DFT results

lanthanum orthoniobate (space group P-4m2) (on the lattice of YNbO4) was studied in HSE06 hybrid DFT, where its calculated band gap equals 2.6 eV. As measured, LaNbO4 (C2/c) has an optical gap of 4.35 eV (from a fit that allows for excitons, at an unstated temperature, by diffuse reflectance, on a powder). Within PBE+SOC, CsCl-type CsBr (space group Pm-3m) (on the lattice of CsAu) is found to have a calculated band gap of 4.3 eV. Experimentally, unstrained CsBr (Pm-3m) has a band gap of 7.18 eV.